DFT results

Calculations on silver(I) phosphate (R3c) with revTPSS yield a calculated energy gap of 0.58 eV.
With HSE06 hybrid DFT, we obtain for HfPtNiZn (F-43m) (+2% biaxial strain in the (111) plane) a calculated energy gap of 0.00 eV.
Calculations on LiYSe2 (P-3m1) with r2SCAN meta-GGA yield an electron band mass of 0.57 m_e.
Calculations on Na2PdH6 (Fm-3m) with MS0 yield an electron band mass of 0.46 m_e.
Calculations on Zr4RuPd (P4/mmm) with SevenNet-0 (machine-learned potential) yield an atomic volume of 19.9 Å³ per atom.
With MACE-MPA-0 (machine-learned potential), we obtain for BaNi (P6_3/mmc) an elastic stiffness c44 of 9.24 GPa, an isotropic Poisson ratio (VRH) of 0.321, a longitudinal wave velocity of the polycrystalline aggregate of 3.002 km/s, a polycrystalline shear wave velocity of 1.541 km/s and an elastic Debye temperature θ_D of 168.0 K.
With HSE06 hybrid DFT, we obtain for Sr3AuN (Pm-3m) a calculated energy gap of 0.00 eV.
Calculations on CaMg2S3 (P-3m1) with WC (remark: doubtful: it includes the strain energy of another functional's geometry) yield a formation energy from the elements of -1.73 eV atom⁻¹.
Calculations on Ag7Cu (Fm-3m) with GFN1-xTB (tight binding) yield a longitudinal wave velocity of the polycrystalline aggregate of 3.892 km/s, a polycrystalline shear wave velocity of 1.592 km/s and an elastic Debye temperature θ_D of 203.3 K.
With SevenNet-l3i5 (machine-learned potential), we obtain for SrAgLiSi2 (I-4m2) an atomic volume of 20.5 Å³ per atom.
Calculations on ordered Ga0.5Al0.5N (R3m) with GGA-PBEsol (remark: without LO-TO splitting) yield a highest phonon wavenumber at q = 0 (without LO–TO splitting) of 777 cm⁻¹.
Calculations on wurtzite boron monophosphide with PBEsol+D3(BJ) yield an atomic volume of 11.5 Å³ per atom. When BP (F-43m) is measured, the volume is 11.77 Å³/atom (diffraction).
Calculations on MgHe2TiF6 (Fm-3m) with r2SCAN0 yield a calculated direct band gap of 8.012 eV.
With GGA-PBEsol, we obtain for Zn2SnGe2O8 (C2/m) an average high-frequency dielectric constant of 4.275 and a long-wavelength index of refraction (isotropic average) of 2.068.
Calculations on TiTaMoRh (F-43m) with GGA-PBEsol (remark: doubtful) yield a mean density of states in a window of roughly ±0.2 eV centred on E_F of 0.490 states/eV per atom.
With rSCAN, we obtain for Ti3TeSe (Cmcm) (remark: doubtful: it includes the strain energy of another functional's geometry) an energy relative to the composition-weighted average of Ti3Te2 and Ti3Se2 in their I4/mmm forms of 3.154 meV per atom.